- ScGe2 (Cmcm): DFT (PBEsol) ρ 5.92 g/cm³, energy relative to the most stable decomposition products -35 meV per atom, DOS at the Fermi level 0.37 per eV per atom
- CsBa2CaGe4 (Pmmn), (001) surface: DFT (r2SCAN) WF 1.1 eV
- Fe2CoAu (P4/nmm): DFT (r2SCAN) shear modulus G 40 GPa, Young modulus 110 GPa
- Ba2ZnWO6 (P-3m1): hybrid DFT (HSE06) computed minimum direct band gap 4.40 eV
- ZnAl2SiAs4 (P2221): hybrid DFT (HSE06) computed minimum direct band gap 1.80 eV, computed band gap with SOC 1.70 eV, ρ 4.16 g/cm³, energy relative to the most stable decomposition products 16 meV per atom
- ordered NiGe0.75Si0.25 (P21/m): DFT (r2SCAN) volume per atom 13 Å^3/atom
- Ga2SbS2 (P3): r2SCAN+D4 net magnetization 0.0 Bohr magnetons per atom
- NaLa(O2)2 (Pc): DFT (r2SCAN) net magnetization 0.0 Bohr magnetons per atom
- Zr4Co2C (Fd-3m): DFT (r2SCAN) ρ 7.10 g/cm³, energy relative to the most stable decomposition products 116 meV per atom, cohesive energy 6.07 eV atom⁻¹, DOS at the Fermi level 0.65 per eV per atom
- Er2UPt9 (P4/mmm): DFT (r2SCAN) (remark: 4f moments left out; the magnetic order is undecided) maximum local magnetic moment 1.56 μ_B, saturation magnetisation μ_0M_s 0.00 T, magnitude of the spin polarization at the Fermi level 0.00 %, energy of the lowest non-ferromagnetic order relative to the ferromagnetic state 0.0 meV per magnetic atom
- ordered Ga0.25Al0.75As (P63mc): hybrid DFT (HSE06) computed minimum direct band gap 1.87 eV, ρ 4.07 g/cm³, energy relative to the most stable decomposition products 9 meV per atom; vs experiment: Ga0.25Al0.75As (alloy, F-43m): smallest direct gap 2.42 eV (300 K, Schottky barrier photoresponse)
- Cs2O (P63/mmc): HSE06+D3 E_form -1.0 eV atom⁻¹; vs experiment: Cs2O (R-3m): formation enthalpy -345.9 kJ/mol (298 K, thermochemical tables)
- MnCu3 (Pm-3m): DFT (r2SCAN) shear modulus G 53 GPa, Young modulus 142 GPa
- KBa3Ag4 (Pmm2): r2SCAN+rVV10 ρ 5.23 g/cm³, cohesive energy 2.68 eV atom⁻¹, DOS at the Fermi level 0.687 per eV per atom
- Ta2OsB2(001) surface (Pmmn): RPBE N adsorption energy (RPBE) -0.37 eV, E_ads of SH (RPBE) -2.15 eV, relative adsorption energy E_ad(N) − E_ad(SH) at the RPBE level 1.77 eV
- Li4Ba6Mg2NF17 (Cmmm): DFT (r2SCAN) volume per atom 13 Å^3/atom
- ordered Ba0.25Sr0.75Te (Pm-3m): hybrid DFT (HSE06) computed band gap 2.4 eV
- Sc2HfO5(110) surface (Cmc21), against: GaAs: DFT (r2SCAN) semilocal IP 6.58 eV, EA (semi-local DFT) 1.37 eV
- ZrAs2O7 (P21/c): DFT (r2SCAN) volume per atom 16 Å^3/atom
- CuVMo2N4 (P-6m2): DFT (r2SCAN) E_form -0.7 eV atom⁻¹
- PuB2O6 (C2/c): r2SCAN+rVV10 (remark: the magnetic order is undecided) maximum local magnetic moment 1.64 μ_B, saturation magnetisation μ_0M_s 0.21 T
- Y16ZnSi11 (P-4): DFT (r2SCAN) volume per atom 24 Å^3/atom
- PbMg39O40 (P-1): hybrid DFT (HSE06) computed band gap with SOC 4.05 eV
- Bi16Ge2Si10O47(O2) (P1): HSEsol computed band gap with SOC 4.55 eV, ρ 6.90 g/cm³, energy relative to the most stable decomposition products 26 meV per atom